Computed values

Sn2Ge3C in P3m1, #156, under biaxial strain of +2.4% in the (10-10) plane, other dimensions fixed / DFT-r2SCAN (remark: without LO-TO splitting) / highest Γ-point phonon frequency: 565 cm-1
GaAg3P2O8 in C2/m, #12 / DFT (LDA) / average electron effective mass: 0.48 m_e
InHf2B2 in Cmmm, #65 / DFT-HSE06 / average DOS within approximately ±0.2 eV of the Fermi level: 0.234 states/eV per atom / G_Hill: 94.75 GPa / E_VRH: 227.9 GPa / Poisson's ratio νH in the Hill approximation: 0.202 / longitudinal sound velocity vl (polycrystalline): 4.801 km s⁻¹ / aggregate shear-wave velocity VS: 2.933 km s⁻¹
Zn4Mg3S5Se2 in R3m, #160 / DFT-PBEsol / wavenumber of the lowest-lying optical phonon at the Brillouin zone centre (negative if imaginary): 27.46 cm-1
Mg2SiGeO6 in C2/m, #12 / DFT-r2SCAN / static εr: 17
Al3In4As2Sb5 in R3m, #160, +3% uniaxial deformation along [0001], cell otherwise fixed / DFT-HSE06 / computed energy gap: 0.0 eV
AgPt in Fddd, #70 / DFT (LDA) / computed energy gap: 0.0 eV
NbWMo4 in Cmmm / DFT-HSE06 / Debye temperature from elastic constants: 450.1 K
chalcopyrite AlAgS2 / rMS-RPBEl / V/N: 22 Å^3/atom; vs experimental value: volume = 20.80 Å³/atom (diffraction)
HgPt2Fe in P4/mmm, #123 / DFT-r2SCAN / V/N: 16 Å^3/atom
Ag2SbTe in P-6m2 / MACE-MPA-0 (machine-learned potential) / wavenumber of the lowest-lying optical phonon at the Brillouin zone centre (negative if imaginary): 55.42 cm-1
GaPOS3 in P1, +2.4% uniaxial strain along [001] / GW (G0W0 from HSE06) / computed energy gap: 5.2 eV
Y2Ge in R-3m, #166 / DFT-PBEsol / wavenumber of the lowest-lying optical phonon at the Brillouin zone centre (negative if imaginary): 133.6 cm-1
Sn2BaN2 in R-3m, #166 / SevenNet-l3i5+D3(BJ) (machine-learned potential) / wavenumber of the lowest-lying optical phonon at the Brillouin zone centre (negative if imaginary): 47.78 cm-1
NbTlBa2O6 in Fm-3m, #225 / DFT-HSE06 / density: 7.488 g/cm^3 / mean nearest-neighbor separation: 2.199 Å / cell length a: 8.399 Å / mean distance d_avg of the 6 nearest atoms from the Nb site: 1.974 Å
V2CPb in P63/mmc, #194 / DFT-PBEsol / V/N: 14 Å^3/atom
ordered CdS0.8Te0.2 in I-4m2, #119 / DFT-PBEsol / cell length a: 4.228 Å / c-axis length: 29.54 Å / density: 5.144 g/cm^3 / mean nearest-neighbor separation: 2.559 Å
NiCo3AgNb in R3m, #160 / DFT-r2SCAN / net magnetic moment μ: 0.7 μB/atom
Ga2Pd3Ba in P6/mmm, #191 / DFT-r2SCAN / formation energy: -0.8 eV atom⁻¹
Sn2Cu2Ca in C2/m, #12 / DFT-PBEsol / formation energy: -0.4 eV atom⁻¹
Hf3ZrAl2 in P-3m1, on the lattice of Hf3NbAl2 / DFT-PBEsol / average DOS within approximately ±0.2 eV of the Fermi level: 0.884 states/eV per atom / direction-averaged Drude plasma frequency: 4.140 eV / Drude ħω_p (ab-plane component): 3.783 eV / c-axis unscreened plasma energy: 4.774 eV / direction-averaged ρλ: 11.22 10⁻¹⁶ Ω m² / ρλ figure of merit for basal-plane transport: 13.10 10⁻¹⁶ Ω m²
Y3Ru2Cd in P4/mmm / DFT-PBEsol / C33: 108.1 GPa / C44: 35.78 GPa / direction-averaged Drude plasma frequency: 4.943 eV / Drude ħω_p (ab-plane component): 5.045 eV / c-axis unscreened plasma energy: 4.731 eV / direction-averaged ρλ: 11.71 10⁻¹⁶ Ω m²
IrSF in P3m1, #156 / optB86b-vdW / V/N: 15 Å^3/atom
Zn3BeSSe3 in P3m1, #156 / PET-MAD-S 1.6 (machine-learned potential) / G_Hill: 34.09 GPa / E_VRH: 87.44 GPa / C11: 112.6 GPa / C12: 46.97 GPa / C13: 35.53 GPa / C33: 142.2 GPa